Simulation summary

HSE06 run on NbIr4Al5 (space group #123), (110) face, film 4.2 angstroms in thickness finished: vacuum work function = 4.79 eV
PBEsol run on YZrBi (space group #139), (100) face, film 8.5 angstroms in thickness finished: vacuum work function = 3.70 eV
HISS run on Mo2CrRuN4 (space group #164), (10-10) face, film 9.7 angstroms in thickness (remark: doubtful) finished: vacuum work function = 5.00 eV
HSE06 run on CoGe2, (100)-oriented film, approximately 7 Å thick finished: vacuum work function = 4.74 eV
r2SCAN run on BaRhPd2Ga4 (space group #166), (11-20) face, film 4.2 angstroms in thickness finished: vacuum work function = 3.74 eV
TM run on ZrRuSb (space group #216), (110) face, film 6.6 angstroms in thickness finished: vacuum work function = 3.89 eV
PBEsol run on EuIrSn2 (space group #63), (001) face, film 15.0 angstroms in thickness finished: vacuum work function = 3.98 eV
r2SCAN run on MgTaNi2 (space group P4/mmm), (110) surface, 4.3 Å film finished: vacuum work function = 4.18 eV
LDA run on Pd5Se (space group C2/m), (100) surface, 7.7 Å film finished: vacuum work function = 5.10 eV
GAM run on Pd2Ag7 (space group #162), (10-10) face, film 12.8 angstroms in thickness finished: vacuum work function = 4.25 eV
HSE06 run on Au (space group #225), (10-10) face, film 11.1 angstroms in thickness finished: vacuum work function = 4.95 eV; vs expt.: Au (fcc, Fm-3m): work function 5.13 eV (UPS)
mBEEF run on RhNiCu4 (space group #123), (110) face, film 7.3 angstroms in thickness finished: vacuum work function = 4.78 eV
r2SCAN run on Ti2Ga3 (space group P4/m), (110) surface, 4.4 Å film finished: vacuum work function = 3.78 eV
LDA run on Ti3GaO (space group #63), (110) face, film 8.9 angstroms in thickness finished: vacuum work function = 3.58 eV
TM run on Pt4Ag (space group #12), (100) face, film 12.2 angstroms in thickness finished: vacuum work function = 5.46 eV
BEEF-vdW run on CaY8 (space group I4/mmm), (110) surface, 22.6 Å film finished: vacuum work function = 2.94 eV